Computed values

According to AM05, Zr2PdNiCu2In2 [P-4m2] has an atomic volume of 16.1 Å^3/atom.

At the GGA-PBEsol level, Cu3AgCl4 [I-42m] (-0.8% biaxial strain in the (001) plane) shows an atomic volume of 20.0 Å^3/atom.

At the HSE level, ScHfIr2 [Fm-3m] shows an atomic volume of 17.0 Å^3/atom.

According to HSE, ditantalum silicide (Ta2Si) [P-3m1] has an atomic volume of 17.5 Å^3/atom.

According to AM05, delafossite CuAlO2 [R-3m] (-2% uniaxial strain along [0001]) has an atomic volume of 9.9 Å^3/atom. In experiments on unstrained CuAlO2 (R-3m), the volume is 10.04 Å³/atom (diffraction).

According to r²SCAN, PbCd3Te4 [Cm] has an atomic volume of 35.9 Å^3/atom.

At the HISS level, Cs2TeI4 [I4/mmm] shows an atomic volume of 54.0 Å^3/atom.

At the GGA-PBEsol level, Ag3H2F [I4/mmm] shows an atomic volume of 12.6 Å^3/atom.

At the rSCAN level, K2BeGeTe4 [I-4] (+2% biaxial strain in the (001) plane) shows an atomic volume of 34.2 Å^3/atom.

At the HISS level, Hf2SnN [R-3m] shows an atomic volume of 16.7 Å^3/atom.

At the HSE level, gamma-titanium aluminide shows an atomic volume of 16.0 Å^3/atom.

At the B1WC level, silver aluminum sulfide (AgAlS2) [R-3m] shows an atomic volume of 19.1 Å^3/atom. Experiment gives AgAlS2 (P3m1) a volume of 18.14 Å³/atom (diffraction).